Calculated properties

With DFT-PBEsol, we obtain for Ag7 O12 Pr1 [Im-3] (+0.75% [110] uniaxial strain) a V/N of 11.9 A^3/atom.
Calculations on the cadmium beryllium titanium selenide CdBeTiSe$_{4}$ [I$\bar{4}$] with DFT (r2SCAN) yield a ρ$_{calc}$ of 4.511 g cm⁻³, an average nearest-neighbor distance ⟨d$_{NN}$⟩ of 2.329 Å, a lattice constant a of 5.793 Å, a unit-cell parameter c of 10.64 Å and a Be-site bond length averaged over the 4 nearest neighbours of 2.249 Å.
With hybrid DFT (HSE06), we obtain for Li2Al2SeS3 [Fmm2] (P1 order with 67% unlike pairs) a theoretical band gap of 3.78 eV.
With LAK, we obtain for NbSn3S5Se3 [Cm] (at 2 GPa) a theoretical band gap of 0.00 eV.
With r2SCAN+D3(BJ), we obtain for the zirconium platinum selenide ZrPt$_{2}$Se$_{6}$ [P$\bar{3}$1m] an average electron effective mass of 0.79 mₑ.
With DFT-PBEsol, we obtain for dicalcium manganate [I4/mmm] (remark: not the ground state) an enthalpy of formation of -2.59 eV per atom.
With DFT (r2SCAN), we obtain for the tantalum molybdenum oxide TaMoO$_{5}$ [Pmma] a theoretical band gap of 0.00 eV.
Calculations on Pb$_{4}$H$_{8}$N$_{2}$S$_{2}$ [C2/c] with r2SCAN+rVV10+SOC yield a V/N of 16.2 A^3/atom.
Calculations on intermetallic Co$_{5}$Ga$_{3}$ [Cmmm] with PET-OMat-S (machine-learned potential) yield a bulk modulus B$_{0}$ of 172 GPa.
With DFT-PBEsol, we obtain for Y$_{2}$SnGeO$_{7}$ [Cm] a V/N of 14.8 A^3/atom.
With DFT-PBEsol, we obtain for Cd$_{3}$Sn$_{2}$S$_{2}$Te$_{3}$ [R3m] a V/N of 25.5 A^3/atom.
With DFT (LDA), we obtain for intermetallic CrCu$_{5}$ [Cmmm] a V/N of 11.4 A^3/atom.
With PBE+U, we obtain for the barium nickel vanadium oxide Ba$_{5}$Ni$_{2}$VO$_{10}$ [I4/mmm] a net magnetization of 0.17 Bohr magnetons per atom.
With HSE12, we obtain for the yttrium ruthenium silicide YRu$_{4}$Si$_{6}$ [I$\bar{4}$2m] (-4.5% uniaxial strain along [110]) a theoretical band gap of 0.00 eV.
With DFT (r2SCAN), we obtain for intermetallic TaNb$_{3}$Mo$_{3}$Al [R3] (+1.5% biaxial strain in the (11-20) plane, other dimensions held) a DOS near E$_{F}$ (about ±0.2 eV) of 0.595 states/eV per atom, an elastic strain energy of 10.01 meV per atom and a mean in-plane normal stress in the tension-positive convention of 6.541 GPa.
In experiments on C10H8Br2Fe (P21) at ambient pressure, the volume is 11.53 Å³/atom (100 K, diffraction). With r2SCAN+D3(BJ), we obtain for C$_{10}$H$_{8}$Br$_{2}$Fe [P2$_{1}$] (at 2 GPa) a V/N of 10.2 A^3/atom.
Calculations on Al4Ru5 [I4/mmm] with DFT (r2SCAN) yield a ρ$_{calc}$ of 7.899 g cm⁻³, an average nearest-neighbor distance ⟨d$_{NN}$⟩ of 2.653 Å, a lattice constant a of 2.751 Å, a unit-cell parameter c of 34.08 Å and an Al-site bond length averaged over the 12 nearest neighbours of 2.778 Å.
With PET-MAD-S 1.6 (machine-learned potential), we obtain for intermetallic Y$_{2}$Au$_{2}$ZnHg$_{2}$ [P$\bar{1}$] (P-1 order with 25% unlike pairs) an enthalpy of formation of -0.58 eV per atom.
With r2SCAN+D3(BJ)-ATM, we obtain for Ti$_{3}$N$_{2}$O [C2/m] a V/N of 9.5 A^3/atom.
With N12, we obtain for FeSn4 [P4/mcc] (remark: without LO-TO splitting) a highest Γ-point phonon frequency of 266 cm⁻¹.
With DFT (r2SCAN), we obtain for intermetallic TiReFe$_{4}$ [F$\bar{4}$3m] (on the lattice of TiMnFe4) a theoretical band gap of 0.00 eV.
With PET-MAD-S 1.6 (machine-learned potential), we obtain for Ba$_{2}$Ca$_{2}$Hg$_{4}$BiSb$_{3}$ [Cm] a V/N of 31.4 A^3/atom.
With r2SCAN+D4, we obtain for C$_{6}$H$_{6}$Ga$_{2}$F$_{2}$O$_{4}$ [P$\bar{1}$] an average electron effective mass of 1.31 mₑ.
With PET-OMat-S (machine-learned potential), we obtain for SnWS2Se2 [P-3m1] (remark: doubtful: it includes the strain energy of another functional's geometry) an enthalpy of formation of -0.27 eV per atom.
Calculations on the neodymium manganese oxide Nd$_{2}$MnO$_{4}$ [I4/mmm] (on the lattice of Nd2CuO4) with DFT-PBEsol (remark: doubtful: the average over energy may be far from the value at the Fermi level itself, and can even change the other way) yield a DOS near E$_{F}$ (about ±0.2 eV) of 1.907 states/eV per atom.
With DFT-PBEsol, we obtain for intermetallic CaMgAl$_{4}$ [F$\bar{4}$3m] (remark: without LO-TO splitting) a highest Γ-point phonon frequency of 387 cm⁻¹.
Calculations on the chromium molybdenum boride CrMoB$_{2}$ [Amm2] with DFT (r2SCAN) yield a V/N of 9.3 A^3/atom.
Calculations on the scandium carbide ScC$_{2}$ [C2/m] with WC (remark: doubtful: it includes the strain energy of another functional's geometry) yield an enthalpy of formation of -0.35 eV per atom.
Calculations on intermetallic TaNbCo$_{4}$ [P$\bar{3}$m1] with DFT-PBEsol yield a DOS near E$_{F}$ (about ±0.4 eV) of 1.428 states/eV per atom, a degree of spin polarisation around E$_{F}$ of -5.73 % and a largest local spin magnetic moment μ$_{spin}$ of 0.436 μB.
With DFT-PBEsol, we obtain for the lanthanum manganese palladium phosphide La$_{2}$MnPd$_{3}$P$_{4}$ [P$\bar{4}$m2] (remark: not the ground state) a lowest optical phonon frequency at Γ (imaginary shown as negative) of 77.33 cm⁻¹.
Calculations on the calcium platinum arsenide CaPtAs$_{2}$ [Cmcm] with PET-OMat-S (machine-learned potential) yield a lowest optical phonon frequency at Γ (imaginary shown as negative) of 46.71 cm⁻¹.
Calculations on the iron nickel germanide Fe$_{2}$Ni$_{3}$Ge [P$\bar{3}$m1] with DFT (LDA) yield an enthalpy of formation of -0.11 eV per atom.